First-principles data

Fr2AsP2 [Fmmm] was studied in HSE06 hybrid DFT, where its average volume per atom equals 40 Å³ per atom.
Ta$_2$CuPdAl$_2$ [No. 12] was studied in SevenNet-l3i5 (machine-learned potential), where its average volume per atom equals 15 Å³ per atom.
CdSe [No. 160] was studied in r2SCAN meta-GGA, where its average volume per atom equals 29 Å³ per atom. When CdSe (P63mc) is measured, the volume is 28.05 Å³/atom (diffraction).
Ca$_2$Pd$_3$As [No. 166] was studied in r2SCAN meta-GGA, where its average volume per atom equals 19 Å³ per atom.
Hg$_5$MnSe$_2$Te$_4$ [No. 156] was studied in MACE-MPA-0 (machine-learned potential) (remark: not the ground state), where its average volume per atom equals 34 Å³ per atom.
Within PET-OMat-S (machine-learned potential), MgZnO$_2$ [No. 129] is found to have an average volume per atom of 10 Å³ per atom.
Within BEEF-vdW, ZrAlGa$_2$ [No. 123] is found to have an average volume per atom of 17 Å³ per atom.
Hf$_2$CrIn [No. 123] was studied in r2SCAN meta-GGA, where its average volume per atom equals 19 Å³ per atom.
Ir$_5$Au [No. 123] was studied in r²SCAN+rVV10, where its average volume per atom equals 15 Å³ per atom.
Within HISS, SiO2 [C2] (-0.8% biaxial strain in the (010) plane) is found to have an average volume per atom of 15 Å³ per atom. In the lab, unstrained SiO2 (P3121) shows a volume of 12.56 Å³/atom (diffraction).
Within PET-OMAD-S (machine-learned potential), NbZn$_2$Ag [No. 123] is found to have an average volume per atom of 15 Å³ per atom.
Ta$_3$CuZn$_2$ [No. 123] was studied in rVV10, where its average volume per atom equals 16 Å³ per atom.
Within DFT (PBEsol), MgZnSe2 [P-4m2] is found to have an average volume per atom of 24 Å³ per atom.
TiSnSe$_4$ [No. 17] was studied in r2SCAN meta-GGA, where its average volume per atom equals 31 Å³ per atom.
Within rVV10, NaCdI$_3$ [No. 12] is found to have an average volume per atom of 37 Å³ per atom.
InBr [No. 63] was studied in PET-OMat-S (machine-learned potential), where its average volume per atom equals 34 Å³ per atom. In the lab, it shows a volume of 32.67 Å³/atom (diffraction).
AgGaSeTe [No. 24] was studied in DFT-LDA, where its average volume per atom equals 27 Å³ per atom.
Within r²SCAN+SOC, LiCuHgPbTe$_4$ [No. 82] is found to have an average volume per atom of 32 Å³ per atom.
Nb$_2$BSb [No. 194] was studied in PET-OMAD-S (machine-learned potential), where its average volume per atom equals 16 Å³ per atom.
Within r2SCAN meta-GGA, ZrTi$_2$CuO [No. 140] is found to have an average volume per atom of 14 Å³ per atom.
CuAsS [Pmn21] was studied in SevenNet-l3i5 (machine-learned potential), where its average volume per atom equals 18 Å³ per atom. As measured, CuAsS (Pnma) has a volume of 19.35 Å³/atom (298 K, diffraction).
Within MS-B86bl, Ni$_2$CuAl [No. 47] is found to have an average volume per atom of 11 Å³ per atom.
CuTaN$_2$ [No. 141] was studied in r2SCAN meta-GGA, where its average volume per atom equals 11 Å³ per atom. When CuTaN2 (R-3m) is measured, the volume is 12.38 Å³/atom (293 K, diffraction).
Within HISS, Cd2C [Fm-3m] is found to have an average volume per atom of 16 Å³ per atom.
Within r2SCAN meta-GGA, ZrPd$_2$Ga [No. 225] is found to have an average volume per atom of 16 Å³ per atom.
Within optB88-vdW, SrZrF$_6$ [No. 225] is found to have an average volume per atom of 22 Å³ per atom.
Within r2SCAN meta-GGA, Sc2PO [R-3m] is found to have an average volume per atom of 15 Å³ per atom.
V$_4$C$_2$SSe [No. 187] was studied in MACE-MPA-0 (machine-learned potential), where its average volume per atom equals 11 Å³ per atom.
NbWSSe3 [P3m1] (-0.8% biaxial strain in the (0001) plane) was studied in GFN1-xTB (tight binding) (remark: doubtful: it relaxed to a cell whose proportions differ from the given one's by over 8%), where its average volume per atom equals 18 Å³ per atom.
Bi$_2$ScInO [No. 123] was studied in optB88-vdW, where its average volume per atom equals 24 Å³ per atom.
Within r2SCAN meta-GGA, Ba$_2$CdH$_6$ [No. 225] is found to have an average volume per atom of 15 Å³ per atom.
Within r2SCAN meta-GGA, BaCu2Al [R-3m] (+2.25% uniaxial strain along [0001]) is found to have an average volume per atom of 23 Å³ per atom.